Simulation summary

| crystal | symmetry | method | remark | result | experiment |
|---|---|---|---|---|---|
| Sc2AlSi2 | Immm | the RPA on formation and cohesion (on PBEsol's orbitals) | - | RPA energy of formation ΔE<sub>f</sub> -0.68 eV atom⁻¹; cohesive energy E<sub>coh</sub> from ACFDT-RPA 4.51 eV atom⁻¹ | - |
| L12 In<sub>3</sub>Y | - | the RPA on formation and cohesion (on PBEsol's orbitals) | from fcc In | RPA energy of formation ΔE<sub>f</sub> -0.49 eV atom⁻¹ | - |
| hexagonal Ni2In | P63/mmc | the RPA on formation and cohesion (on PBEsol's orbitals) | from fcc In | RPA energy of formation ΔE<sub>f</sub> -0.03 eV atom⁻¹ | - |
| Ca<sub>9</sub>Sb<sub>2</sub>Si<sub>3</sub> | P-3m1 | the RPA on formation and cohesion (on PBEsol's orbitals) | - | RPA energy of formation ΔE<sub>f</sub> -0.69 eV atom⁻¹; cohesive energy E<sub>coh</sub> from ACFDT-RPA 2.98 eV atom⁻¹ | - |
| orthorhombic strontium stannate | Pnma | the RPA on formation and cohesion (on PBEsol's orbitals) | from white Sn | RPA energy of formation ΔE<sub>f</sub> -2.48 eV atom⁻¹ | - |
| B2 TiOs | Pm-3m | the RPA on formation and cohesion (on PBEsol's orbitals) | from hcp Ti | RPA energy of formation ΔE<sub>f</sub> -0.71 eV atom⁻¹ | - |
| platinum diantimonide (PtSb<sub>2</sub>) | Pnnm | the RPA on formation and cohesion (on PBEsol's orbitals) | - | RPA energy of formation ΔE<sub>f</sub> -0.51 eV atom⁻¹ | PtSb2 (Pa-3): formation enthalpy -161 kJ/mol (at 298 K, by direct synthesis calorimetry) |
| Al<sub>2</sub>LaPt<sub>2</sub> | I4/mmm | the RPA on formation and cohesion (on PBEsol's orbitals) | - | RPA energy of formation ΔE<sub>f</sub> -1.13 eV atom⁻¹ | - |
| Al<sub>3</sub>Ti<sub>2</sub> | P4/m | the RPA on formation and cohesion (on PBEsol's orbitals) | from hcp Ti | RPA energy of formation ΔE<sub>f</sub> -0.42 eV atom⁻¹ | - |
| AlPt<sub>3</sub> | Pm-3m | the RPA on formation and cohesion (on PBEsol's orbitals) | - | RPA energy of formation ΔE<sub>f</sub> -0.74 eV atom⁻¹ | AlPt3 (P4/mbm): formation enthalpy -280 kJ/mol (quoted from the de Boer 1988 and Pretorius 1991 compilations) |
| potassium hydrosulfide (KSH) | P2<sub>1</sub>/m | the RPA on formation and cohesion (on PBEsol's orbitals) | - | RPA energy of formation ΔE<sub>f</sub> -0.91 eV atom⁻¹; cohesive energy E<sub>coh</sub> from ACFDT-RPA 2.87 eV atom⁻¹ | KSH (R-3m): formation enthalpy -264.3 kJ/mol (298.15 K) |
| B2 NiSi | Pm-3m | the RPA on formation and cohesion (on PBEsol's orbitals) | - | RPA energy of formation ΔE<sub>f</sub> -0.15 eV atom⁻¹ | NiSi (Pnma): formation enthalpy -86.3 kJ/mol, or -0.447 eV/atom |
| S<sub>4</sub>Sn | P-1 | the RPA on formation and cohesion (on PBEsol's orbitals) | from white Sn | RPA energy of formation ΔE<sub>f</sub> -0.28 eV atom⁻¹ | - |
| LaPtAs | P63/mmc | the RPA on formation and cohesion (on PBEsol's orbitals) | - | RPA energy of formation ΔE<sub>f</sub> -1.35 eV atom⁻¹ | - |
| α-PtZr | - | the RPA on formation and cohesion (on PBEsol's orbitals) | from hcp Zr | RPA energy of formation ΔE<sub>f</sub> -1.13 eV atom⁻¹ | formation enthalpy -190 kJ/mol, or -0.99 eV/atom |
| Ni2Ge | Pnma | the RPA on formation and cohesion (on PBEsol's orbitals) | - | RPA energy of formation ΔE<sub>f</sub> -0.28 eV atom⁻¹ | formation enthalpy -110.1 kJ/mol, or -0.3804 eV/atom |